DFT results

We ran SevenNet-0 (machine-learned potential) on Sn2SiGeO8 in Cmmm (remark: without LO-TO splitting) and found that its highest-frequency Γ mode without LO–TO splitting is 793 cm^-1.
We ran MACE-MPA-0 (machine-learned potential) on fluorite-type PtSn2 (remark: without LO-TO splitting) and found that its highest-frequency Γ mode without LO–TO splitting is 124 cm^-1.
We ran RPBE on Co2PtNi in P4/mmm (remark: without LO-TO splitting) and found that its highest-frequency Γ mode without LO–TO splitting is 245 cm^-1.
When Ir3Ga in Pm-3m is calculated with AM05 (remark: without LO-TO splitting), the highest-frequency Γ mode without LO–TO splitting is 199 cm^-1.
When AgCuS in Cmcm (-3.6% biaxial strain in the (010) plane, other dimensions held) is calculated with DFT-LDA (remark: doubtful: it relaxed to a cell whose proportions differ from the given one's by over 8%; without LO-TO splitting), the highest-frequency Γ mode without LO–TO splitting is 375 cm^-1.
When Zr3CN2 in P-3m1 is calculated with MACE-MPA-0 (machine-learned potential) (remark: without LO-TO splitting), the highest-frequency Γ mode without LO–TO splitting is 548 cm^-1.
When WMoGe2Si2 in P4mm is calculated with PET-MAD-S 1.6 (machine-learned potential) (remark: without LO-TO splitting), the highest-frequency Γ mode without LO–TO splitting is 376 cm^-1.
We ran SevenNet-0 (machine-learned potential) on InGaAlN3 in Cm (remark: without LO-TO splitting) and found that its highest-frequency Γ mode without LO–TO splitting is 688 cm^-1.
When PbTi2ZrS6 in P4/mmm is calculated with SevenNet-0 (machine-learned potential) (remark: doubtful: it relaxed to a cell whose proportions differ from the given one's by over 8%; without LO-TO splitting), the highest-frequency Γ mode without LO–TO splitting is 431 cm^-1.
When BiIn2GaSe6 in R3 is calculated with SevenNet-0 (machine-learned potential) (remark: without LO-TO splitting), the highest-frequency Γ mode without LO–TO splitting is 177 cm^-1.
When MoSiC2 in R3m is calculated with PET-MAD-S 1.6 (machine-learned potential) (remark: without LO-TO splitting), the highest-frequency Γ mode without LO–TO splitting is 766 cm^-1.
When Hf2ZrNb2N5 in R3m is calculated with PET-OMAD-S (machine-learned potential) (remark: without LO-TO splitting), the highest-frequency Γ mode without LO–TO splitting is 570 cm^-1.
We ran DFT (PBE) on tungsten phosphide (WP) in P-6m2 (remark: without LO-TO splitting) and found that its highest-frequency Γ mode without LO–TO splitting is 393 cm^-1.
When ordered CdSe0.5Te0.5 in R3m is calculated with PET-OMat-S+D3(BJ) (machine-learned potential) (remark: without LO-TO splitting), the highest-frequency Γ mode without LO–TO splitting is 175 cm^-1.
When Pt2Mo-type VNi2 (+2% axial strain along [100] at fixed cross-section) is calculated with PET-OMAD-S (machine-learned potential) (remark: without LO-TO splitting), the highest-frequency Γ mode without LO–TO splitting is 267 cm^-1.
We ran DFT (PBE) on In2AlP2As in P3m1 (remark: without LO-TO splitting) and found that its highest-frequency Γ mode without LO–TO splitting is 411 cm^-1.
When Tl3NbSe4 in I-43m is calculated with DFT (PBE) (remark: without LO-TO splitting), the highest-frequency Γ mode without LO–TO splitting is 303 cm^-1.
When InGaAlP3 in P3m1 (-1% biaxial strain in the (0001) plane) is calculated with DFT (PBEsol) (remark: without LO-TO splitting), the highest-frequency Γ mode without LO–TO splitting is 439 cm^-1.
We ran DFT (PBEsol) on B1 scandium nitride (under biaxial strain of -3% in the (001) plane) (remark: without LO-TO splitting) and found that its highest-frequency Γ mode without LO–TO splitting is 401 cm^-1. In experiments on ScN (Fm-3m), the highest zone-centre phonon is 340.7 cm⁻¹ (film, spectroscopic ellipsometry).
We ran PET-OMAD-S (machine-learned potential) on 3R-copper indium oxide (remark: without LO-TO splitting) and found that its highest-frequency Γ mode without LO–TO splitting is 651 cm^-1. As measured, it has a highest zone-centre phonon of 678 cm⁻¹ (3-layer polytype, powder, Raman).
When a 2D slab of MoSSe (biaxially strained in plane by -1%) is calculated with SevenNet-0 (machine-learned potential) (remark: without LO-TO splitting), the highest-frequency Γ mode without LO–TO splitting is 424 cm^-1.
When SnGeO3 in R32 is calculated with DFT (PBE) (remark: without LO-TO splitting), the highest-frequency Γ mode without LO–TO splitting is 583 cm^-1.
When ZrHfN2 in P4/mmm is calculated with DFT (PBE) (remark: without LO-TO splitting), the highest-frequency Γ mode without LO–TO splitting is 502 cm^-1.
When half-Heusler TiPtGe in F-43m (under biaxial strain of +1% in the (111) plane) is calculated with DFT (PBEsol) (remark: without LO-TO splitting), the highest-frequency Γ mode without LO–TO splitting is 245 cm^-1.